Ag1 Co1 Sn2 in P-3m1 | MACE-MPA-0 (machine-learned potential) | formation energy 0.01 eV per atom
Al1 Ga1 Gd2 O6 in C2/m | GGA-PBEsol | density 7.286 g/cm³ | mean distance to the nearest neighbour 1.998 Å | lattice constant a 11.57 Å | lattice constant b 3.215 Å | lattice constant c 6.219 Å | β of the conventional cell 92.51 °
Cd2 Mg2 Se3 Te1 in Cm | revPBE | formation energy -0.88 eV per atom
Mn1 Ni1 in P4/mmm | GGA-PBEsol (remark: doubtful) | density of states within about 0.4 eV of the Fermi level 0.964 states/eV per atom
C2 Si1 Ti1 in P3m1, under biaxial strain of -1% in the (0001) plane | GGA-PBEsol | strain normal to the (0001) plane 0.607 %
Mo1 S4 W1, two-dimensional structure | PET-OMat-S+D3(BJ) (machine-learned potential) | lowest optical phonon at the zone centre (negative if imaginary) 145.8 cm⁻¹
In1 P1 | AM05 | bulk modulus 65 GPa [experiment: bulk modulus = 71 GPa (from measured elastic constants)]
matlockite-type BiOCl, uniaxial strain ∥ [110]: +1.5% | MACE-MPA-0+D3(BJ) (machine-learned potential) | lowest optical phonon at the zone centre (negative if imaginary) 66.13 cm⁻¹